r2SCAN+rVV10 run on (1 1 0) zinc-blende ZnTe surface, against: water finished: semilocal ionisation energy = 5.36 eV, semilocal electron affinity = 3.53 eV; vs experiment: ionisation energy = 5.75 eV ((110) face); ZnTe (F-43m): electron affinity = 3.5 eV (300 K)
DFT-r2SCAN run on (1 0 0) zircon-type yttrium orthovanadate surface, against: water finished: semilocal ionisation energy = 7.94 eV, semilocal electron affinity = 4.60 eV
DFT-r2SCAN run on (0 0 1) Ca₁₁(CN₂)₂N₆ surface [P4₂/mnm], atoms: as cut finished: semilocal ionisation energy = 3.53 eV, semilocal electron affinity = 2.40 eV
r2SCAN+rVV10 run on (1 1 0) chalcopyrite zinc silicon arsenide surface, against: water finished: semilocal ionisation energy = 5.20 eV, semilocal electron affinity = 3.84 eV